Compound	Space group	Case	Theory	Remark	Result	experiment
Ca2TcAs2	Ibam, #72	-	DFT-r2SCAN	-	maximum magnetic moment on an individual atom 1.68 Bohr magnetons; spontaneous magnetization 0.00 T; min(E_non-FM) − E_FM -186.4 meV per magnetic atom	-
CsCdH3	Pm-3m, #221	-	DFT-r2SCAN	-	density ρ 5.20 g/cm3; energy relative to the most stable decomposition products 124 meV/atom; cohesive energy 1.81 eV atom⁻¹; N(E_F) 0.06 per eV per atom	-
WOsSi	F-43m, #216	-	DFT-HSE06	-	calculated E_g 0.06 eV	-
Ce2Rh6B	Fm-3m	no spin	DFT-r2SCAN	-	V/N 15.4 Å³ per atom	-
Ca3Mn2Bi2Te2	R-3m	-	DFT-HSE06	-	calculated E_g 0.94 eV	-
chalcopyrite LiInTe2	-	-	r²SCAN+rVV10	-	density ρ 4.79 g/cm3; energy relative to the most stable decomposition products -46 meV/atom; cohesive energy 3.07 eV atom⁻¹	density 4.87 g/cm³ (tetragonal)
inverse perovskite Sr3GeO	Pnma, #62	-	DFT-PBE	-	V/N 26.3 Å³ per atom	volume 25.73 Å³/atom (diffraction)
LiPb2NbO5	P4mm, #99	-	DFT-r2SCAN	-	V/N 15.5 Å³ per atom	-
(H3O)GeF5	P21, #4	-	DFT-r2SCAN	-	density ρ 2.80 g/cm3; energy relative to the most stable decomposition products -32 meV/atom; cohesive energy 3.79 eV atom⁻¹	-
VMnP4	Cm	-	DFT-r2SCAN	-	bulk modulus B_0 139 GPa	-
Ge2Te3	Fdd2	-	r²SCAN+rVV10	-	ΔE_f -0.04 eV atom⁻¹	-
Ta2Fe3Ni	P63/mmc, #194	-	DFT-r2SCAN	-	magnetization M 0.00 μB per atom	-
LiYZrO4	P2/c, #13	-	the RPA on formation and cohesion (on PBEsol's orbitals)	from hcp Zr	E_f (RPA) -3.38 eV atom⁻¹	-
cubic perovskite BaSiO3	-	-	DFT-r2SCAN	-	calculated E_g^dir 2.31 eV	-
Rb4MnF6	P4/mmm, #123	-	r²SCAN+U	-	calculated E_g^dir 3.75 eV	-
KBa2Bi2O7	I4mm, #107	-	DFT-r2SCAN	-	V/N 16.9 Å³ per atom	-
CaMnO3	Pnma	-	PBEsol+DMFT at 600 K	-	proportion of states on the magnetic ions at that gap's poorer edge 60 %	-
NdCuOTe	P4/nmm, #129	-	DFT-r2SCAN	-	density ρ 7.35 g/cm3; energy relative to the most stable decomposition products 22 meV/atom	-
SrLaMg2	Fm-3m	-	DFT-PBE	-	density ρ 3.38 g/cm3; energy relative to the most stable decomposition products 44 meV/atom; cohesive energy 2.27 eV atom⁻¹; N(E_F) 1.05 per eV per atom	-
LaCuW2O8	P-1, #2	-	DFT-r2SCAN	-	ΔE_f -2.46 eV atom⁻¹	-
RuSi3P3	Cm, #8	-	DFT-r2SCAN	-	V/N 16.6 Å³ per atom	-
MgCdPN3	P21, #4	-	HSEsol	-	calculated E_g 3.15 eV	-
CsCuHg2Se3	P42/mmc, #131	-	DFT-HSE06	-	ΔE_f -0.55 eV atom⁻¹	-
BaHfN2	P4/nmm, #129	gap: HSE06, wavelength: 450, thickness: 500	r²SCAN with independent particles and HSE06's gap, at long wavelengths	-	independent-particle refractive index in the long-wavelength limit 2.49; long-wavelength birefringence in the independent-particle approximation 0.112	-